DFT (r2SCAN) gives K3La3Te2S4 (R-3m, No. 166) a heat of formation of -2.02 eV atom⁻¹. r2SCANh gives Lu2ZnHfO6 (P21/c, No. 14) a total magnetic moment per atom of 0.00 μB/atom. r2SCAN, harmonic gives TlRa2PaO6 (R-3, No. 148) a min. optical phonon freq. at Γ (DFT-r2SCAN, neg. if imag.) of 8 1/cm, a r2SCAN maximum zone-center phonon frequency without the nonanalytic correction of 697 1/cm, a min. cell-doubling phonon freq. (r2SCAN, imaginary as negative) of 44 1/cm, a wavenumber of the largest imaginary mode at the r²SCAN level (written as negative, 0 if absent) of 0 1/cm, a r²SCAN maximum phonon frequency ω_max of 697 1/cm and an average phonon frequency (r2SCAN) of 226 1/cm. r2SCAN+rVV10 with independent particles and HSE06's gap predicts that Pb(OH)2 (Pna21, No. 33) (gap: HSE06, wavelength: 589, thickness: 500) has an IPA optical dielectric constant of 3.91. DFT (r2SCAN) predicts that BaZn2Ge2O7 (Cmcm, No. 63) has an atomic volume of 15.1 Å³/atom. spin-polarised G0W0 from HSE06 (with PBEsol+U's spin-orbit coupling added) predicts that CoCrF6 (P21/c) (start: HSE06) has a SOC-corrected G₀W₀ bandgap (HSE06 starting point) of 4.26 eV, a conduction-band-edge exchange splitting ΔEex (G₀W₀/HSE06 + SOC) of 0.00 eV and an energy of the lowest unoccupied d state above the CBM (G0W0 on HSE06, with SOC) of 0.00 eV. DFT (r2SCAN) gives UNi (Fd-3m) a rigidity modulus of 91.1 GPa and a modulus of elasticity in tension of 234 GPa. DFT (r2SCAN) gives UPtGe (Pnma, No. 62) a total magnetic moment per atom of 0.00 μB/atom. DFT (r2SCAN) gives Ba3Mn2O8 (R-3m, No. 166) an atomic volume of 15.6 Å³/atom. Measurements on it find a volume of 15.53 Å³/atom (295 K, diffraction). DFT (r2SCAN) gives TlLaF6 (C2) a total magnetic moment per atom of 0.00 μB/atom. DFT (r2SCAN) gives Mg7Ag (P-6m2, No. 187) an atomic volume of 21.1 Å³/atom. r2SCAN+D4 gives YCuS2 (P21/c, No. 14) a ρ of 4.90 g cm⁻³ and an energy relative to the most stable decomposition products of -18 meV/atom. DFT (PBE) predicts that La2NiCuZn4 (Amm2) has a ρ of 7.17 g cm⁻³, an E_coh of 3.00 eV atom⁻¹ and a DOS at the Fermi level of 0.41 per eV per atom. r2SCAN+U predicts that FeNb2O6 (P1, No. 1) has an atomic volume of 12.4 Å³/atom. Experiment gives FeNb2O6 (Pbcn) a volume of 11.43 Å³/atom (diffraction). DFT (r2SCAN) gives Sr2FeSnO6 (P4/mmm, No. 123) a theoretical Eg of 0.00 eV. r2SCAN+rVV10 gives ordered CsMg0.5Hg0.5F3 (Fm-3m, No. 225) a total magnetic moment per atom of 0.00 μB/atom. DFT (r2SCAN) gives YFe2N2 (P-3m1, No. 164) a maximum magnetic moment on an individual atom of 3.11 μB, a net magnetization of 1.37 T, an absolute DOS spin polarization at EF of 100 % and an E(lowest non-FM order) − E(FM) of 50 meV per magnetic atom. DFT (PBE) gives NiCoTe2 (P-3m1, No. 164) a ρ of 8.55 g cm⁻³, an energy relative to the most stable decomposition products of 76 meV/atom, an E_coh of 3.76 eV atom⁻¹ and a DOS at the Fermi level of 0.81 per eV per atom. DFT (r2SCAN) predicts that zircon-type PaSiO4 has a maximum magnetic moment on an individual atom of 0.81 μB, a net magnetization of 0.15 T and an E(lowest non-FM order) − E(FM) of 10 meV per magnetic atom. r2SCAN+U predicts that FeRe2O8 (Pmn21) has a theoretical Eg of 1.97 eV. DFT (r2SCAN) gives Ba2SrWO6 (R3, No. 146) a total magnetic moment per atom of 0.00 μB/atom. r2SCAN+rVV10 gives Sc2TeI2 (R-3m, No. 166) a ρ of 5.16 g cm⁻³, an E_coh of 4.09 eV atom⁻¹ and a DOS at the Fermi level of 0.52 per eV per atom. DFT (r2SCAN) gives Sc2VWC4 (P-6m2) a total magnetic moment per atom of 0.03 μB/atom. r2SCAN+rVV10 predicts that VO(OH) (Pca21, No. 29) has a bulk modulus B of 168 GPa.